tetragonal TiSn3O6 (space group P4/mmm), keeping the TiPb3O6 lattice
functional: LDA
calculated smallest direct gap: 1.225 eV

spinel Cd2SnO4
functional: rVV10
calculated smallest direct gap: 0.163 eV

orthorhombic Sn4Ge2HfSiO16 (space group Fmmm), sheared by +1.2% between the [001] and [010] axes
functional: GGA-PBE
calculated smallest direct gap: 1.077 eV

rhombohedral ScInGa2O6 (space group R3)
functional: LDA
calculated smallest direct gap: 3.213 eV

antifluorite Na2Se, under uniaxial strain of -2% in the [001] direction
functional: GGA-PBEsol
calculated smallest direct gap: 2.001 eV

cubic ordered NaBr0.75Cl0.25 (space group Pm-3m)
functional: HSE
calculated smallest direct gap: 5.509 eV

orthorhombic In2O3 (space group Pnma)
functional: HSE06@PBE
calculated smallest direct gap: 0.601 eV
experimental value: In2O3 (Ia-3): optical gap 3.7 eV

zincblende Si0.5Ge0.5
functional: HSEsol
calculated smallest direct gap: 2.426 eV

orthorhombic Cd2ZnSeTe2 (space group Imm2)
functional: WC
calculated smallest direct gap: 0.613 eV

monoclinic ordered PbS0.5Se0.5 (space group P2/m)
functional: r²SCAN
calculated smallest direct gap: 0.518 eV
experimental value: PbS0.5Se0.5 (alloy, Fm-3m): band gap 0.33 eV (300 K)

WMo3O12 (space group Pm), +1.2% uniaxial strain along [100]
functional: rev-vdW-DF2
calculated smallest direct gap: 2.470 eV

tetragonal LaNbO4 (space group P-4m2)
functional: GW (G0W0 from PBE)
calculated smallest direct gap: 3.034 eV
experimental value: LaNbO4 (monoclinic fergusonite, C2/c): band gap 4.35 eV (powder, UV-vis diffuse reflectance)